Calculated properties

Within PET-OMat-S (machine-learned potential), Ti2CuAl in P4/mmm is found to have a volume of 15 Å³/atom. Within DFT (PBE), Ru2Cu in P4/mmm is found to have a volume of 16 Å³/atom. Within MACE-MPA-0 (machine-learned potential), Sr2CaTi3O9 in Cmmm (-2% uniaxial strain along [010]) is found to have a volume of 12 Å³/atom. Within DFT (PBEsol), GaAl3N4 in Cm (-2.25% biaxial strain in the (001) plane) is found to have a volume of 10 Å³/atom. Within SevenNet-l3i5 (machine-learned potential), NiAs-type NiBi in P63/mmc is found to have a volume of 20 Å³/atom. Within DFT (PBEsol), PbGe9 in Imm2 (-1.5% uniaxial strain along [100]) is found to have a volume of 25 Å³/atom. rock-salt NaBr in Fm-3m was studied in SevenNet-l3i5 (machine-learned potential), where its volume equals 28 Å³/atom. In experiments on NaBr (Fm-3m), the volume is 26.65 Å³/atom (305 K, diffraction). Within WC, CsGaOSe in Pmm2 is found to have a volume of 25 Å³/atom. Within DFT (PBEsol), Cd5HgSe6 in Cm is found to have a volume of 28 Å³/atom. Within DFT (r2SCAN), MgCo6Ge6 in P6/mmm is found to have a volume of 13 Å³/atom. Measurements on it find a volume of 13.27 Å³/atom (diffraction). Zr2TiPtSi4 in Pm was studied in DFT (r2SCAN), where its volume equals 17 Å³/atom. FePt2Ni5 in P4/mmm (+1.5% biaxial strain in the (001) plane) was studied in DFT (PBEsol), where its volume equals 12 Å³/atom. TaSiC2 in P3m1 was studied in DFT (PBEsol), where its volume equals 12 Å³/atom. Within r2SCAN+D3(BJ)-ATM, In3GaPSb3 in Pmm2 (+1.5% biaxial strain in the (001) plane) is found to have a volume of 31 Å³/atom. Within DFT-LDA, Cu2Sb (dicopper antimonide) in P4/nmm (-1.5% biaxial strain in the (001) plane) is found to have a volume of 15 Å³/atom. In experiments on unstrained Cu2Sb (P4/nmm), the volume is 16.28 Å³/atom (diffraction). Within PET-OMat-S (machine-learned potential), Ti3Nb2VN6 in Amm2 (+3% biaxial strain in the (001) plane) is found to have a volume of 10 Å³/atom. Ce2NiZrO6 in Fm-3m was studied in LDA+U (remark: doubtful), where its volume equals 12 Å³/atom. Within PET-OMat-S (machine-learned potential), rutile-type cobalt fluoride is found to have a volume of 12 Å³/atom. Experiment gives CoF2 (P42/mnm) a volume of 11.69 Å³/atom (diffraction). Within DFT (PBE), HfNb7C2N6 in Pmm2 (-1.2% biaxial strain in the (100) plane) is found to have a volume of 11 Å³/atom. Mo2S3Se in P-3m1 was studied in PBE+D3(BJ), where its volume equals 18 Å³/atom. CdZnS2 in P-4m2 (P-4m2 order) was studied in MACE-MPA-0 (machine-learned potential), where its volume equals 23 Å³/atom. Within DFT (PBEsol), Sr2ZrTiO6 in Fm-3m is found to have a volume of 13 Å³/atom. InNbS4 in R-3m (at 5 GPa) was studied in DFT (PBEsol), where its volume equals 19 Å³/atom. SiCO4 in Cmmm (at 2 GPa) was studied in PBE+D3(BJ), where its volume equals 8 Å³/atom. Within SevenNet-0 (machine-learned potential), FeSn2 (iron distannide) in Fmmm (+2% uniaxial strain along [001]) is found to have a volume of 19 Å³/atom. When unstrained FeSn2 (I4/mcm) is measured, the volume is 18.92 Å³/atom (295 K, diffraction). Within PET-OMAD-S (machine-learned potential), cubic cesium antimonide in Fm-3m (+0.8% biaxial strain in the (110) plane) is found to have a volume of 46 Å³/atom. Within DFT (PBEsol), Zn5SSe3Te in Imm2 is found to have a volume of 23 Å³/atom. CaWO3 in Pm-3m was studied in DFT (PBEsol), where its volume equals 12 Å³/atom. Within PBE+D3(BJ), HgZnS2 in P3m1 is found to have a volume of 23 Å³/atom. BaFCl in P4/nmm (+0.75% biaxial strain in the (001) plane) was studied in DFT (PBEsol), where its volume equals 23 Å³/atom. As measured, unstrained BaFCl (P4/nmm) has a volume of 23.56 Å³/atom (diffraction). Within MACE-MPA-0 (machine-learned potential), Ti5RuAlC3 in R3m (+3% uniaxial strain along [0001]) is found to have a volume of 13 Å³/atom. Mo4IrPt3 in Pmm2 (-1.5% biaxial strain in the (001) plane) was studied in DFT-LDA, where its volume equals 14 Å³/atom.